DFT results

Calculations on SrAg$_{2}$Sn$_{3}$ [P6/mmm, #191] with PET-OMat-S (machine-learned potential) yield a bulk modulus B of 47 GPa.

With r²SCANh, we obtain for In6AsP5 [P31m] a calculated band gap of 1.45 eV.

Calculations on Cu2TiF6 [P-31m] with r2SCAN meta-GGA (remark: doubtful) yield an average electron effective mass of 3.97 m₀.

Calculations on Co4Pd3Ni3 [P3m1] (-1% uniaxial strain along [11-20]) with HSE06 hybrid DFT yield a calculated band gap of 0.00 eV.

Calculations on Pb5SnSe6 [P-3m1] with r2SCAN meta-GGA yield an E$_{form}$ of -0.63 eV per atom.

Calculations on Pt$_{5}$Ga$_{3}$ [Pbam, #55] (under uniaxial strain of -3% in the [001] direction, other dimensions fixed) with HSE06 hybrid DFT yield an average DOS within approximately ±0.4 eV of the Fermi level of 0.216 states/eV per atom, an E$_{strained}$ − E$_{unstrained}$ of 13.28 meV atom⁻¹ and a tension-positive uniaxial stress of -9.803 GPa.

With rev-vdW-DF2, we obtain for AgH$_{4}$WNTe$_{4}$ [I$\bar{4}$, #82] a calculated smallest direct gap of 0.786 eV.

With vdW-DF2, we obtain for RbKCl$_{2}$F$_{12}$ [R$\bar{3}$, #148] a calculated smallest direct gap of 3.380 eV.

Calculations on Cr$_{2}$CoGe [P4/mmm, #123] with r2SCAN meta-GGA yield a softest optical mode frequency at q = 0 (negative if unstable) of 130.2 cm⁻¹.

Calculations on InGa5AsSb5 [P3m1] with WC (remark: doubtful: it includes the strain energy of another functional's geometry) yield an E$_{form}$ of -0.14 eV per atom.

Calculations on beta-acetonitrile (C2H3N) [Cmc21] with r²SCAN+D3(BJ) (remark: doubtful) yield a hole effective mass (harmonic mean over directions) of 1.846 m₀.

With MACE-MPA-0 (machine-learned potential), we obtain for Sr$_{3}$Mg$_{2}$P$_{4}$ [C2/m, #12] an E$_{form}$ of -0.96 eV per atom.

Calculations on C$_{4}$H$_{20}$Cl$_{6}$Ir$_{2}$O$_{6}$ [P$\bar{1}$, #2] (ε$_{biax}$ = -1.6% in the (001) plane) with HSE06+D3(BJ) (remark: doubtful) yield an average electron effective mass of 3.79 m₀.

Calculations on Al$_{2}$Ge$_{2}$O$_{7}$ [C2/c, #15] with HSE06 hybrid DFT yield a calculated smallest direct gap of 5.620 eV.

Calculations on chlorotrifluoromethane [Cmc2$_{1}$, #36] (under 2 GPa) with HSE06+D3 yield an a of 6.812 Å, a lattice constant b of 9.216 Å, a length of lattice vector c of 4.522 Å, a density of 2.444 g/cm3, an average nearest-neighbour interatomic distance of 1.411 Å and a shortest F–neighbor distance in the first coordination shell of 1.332 Å.

With DFT-LDA, we obtain for Zr$_{3}$Ti$_{3}$Sn$_{2}$Pb [P$\bar{6}$2m, #189] (remark: doubtful: it includes the strain energy of another functional's geometry) an E$_{form}$ of -0.41 eV per atom.

With HSE06 hybrid DFT, we obtain for Ru8GaGe2 [Immm] an average DOS within approximately ±0.4 eV of the Fermi level of 0.569 states/eV per atom.

With TASK, we obtain for antifluorite K2ReCl6 [Fm-3m] (-1.5% uniaxial strain along [001]) (remark: not the ground state) a net magnetization of 0.33 μ_B/atom.

Calculations on BaMg2O3 [Immm] with MACE-MPA-0 (machine-learned potential) yield an E$_{form}$ of -2.72 eV per atom.

Calculations on Ba$_{3}$SrTa$_{2}$O$_{9}$ [P6$_{3}$/m, #176] (under 6 GPa) with HSE06 hybrid DFT yield a mean atomic volume of 15.6 Å³ per atom. In the lab, Ba3SrTa2O9 (P63/m) at ambient pressure shows a volume of 16.35 Å³/atom (diffraction).

Calculations on SnSeS [P4/mbm, #127] with HSE06 hybrid DFT yield a calculated band gap of 0.00 eV. As measured, SnSeS (alloy, P-3m1) has a band gap of 1.59 eV (nanostructure, diffuse reflectance).

With RPA@r²SCAN, we obtain for Pt2P [P4/mmm] an E$_{form}$ of -0.13 eV per atom.

Calculations on V$_{3}$WC$_{4}$ [P4/mmm, #123] with mBEEF yield a calculated band gap of 0.00 eV.

With PBEsol+U+SOC, we obtain for Eu$_{2}$ZnH$_{6}$ [P$\bar{3}$m1, #164] a net magnetization of 1.55 μ_B/atom.

With PBEsol+DMFT, we obtain for TiNbAl$_{6}$ [Cmme, #67] (under 8 GPa) a largest persistent d-electron local moment in the paramagnet of 0.138 μ_B, an instantaneous d-shell moment (maximum over sites) of 1.710 μ_B and a quasiparticle mass renormalization of 1.117.

With HSE06 hybrid DFT, we obtain for SrMnAlIn$_{2}$ [P4/mmm, #123] (remark: not the ground state; doubtful) a calculated band gap of 0.00 eV.

With GGA-PBEsol, we obtain for L12 Pt$_{3}$Ag (under uniaxial strain of +1% in the [110] direction, other dimensions fixed) a Fermi velocity averaged over the Fermi surface of 4.261 10⁵ m/s, an E$_{strained}$ − E$_{unstrained}$ of 1.360 meV atom⁻¹ and a tension-positive uniaxial stress of 3.205 GPa.

Calculations on 33R-silicon carbide (under 8 GPa) with GGA-PBEsol yield a calculated smallest direct gap of 3.004 eV. When SiC (cubic, F-43m) at ambient pressure is measured, the smallest direct gap is 6.0 eV (300 K).

With HSE06+D3(BJ), we obtain for Sb$_{8}$SeS$_{5}$ [C2/m, #12] (constrained to the Bi$_{8}$SeS$_{5}$ lattice) a calculated band gap of 0.00 eV.

With GGA-PBEsol, we obtain for CuRhF6 [P-31c] a net magnetization of 0.25 μ_B/atom.

With PET-OMat-S (machine-learned potential), we obtain for HfV$_{3}$Cd$_{2}$C$_{2}$ [P3m1, #156] a Hill shear modulus of 63.98 GPa, a polycrystalline Young's modulus (Hill) of 162.9 GPa, a second-order elastic constant C$_{11}$ of 215.9 GPa, a second-order elastic constant C$_{12}$ of 63.01 GPa, a second-order elastic constant C$_{13}$ of 78.66 GPa and a second-order elastic constant C$_{33}$ of 202.8 GPa.

Calculations on Ni$_{2}$CuTe$_{6}$ [C2/m, #12] with HSE03 yield a calculated band gap of 0.00 eV.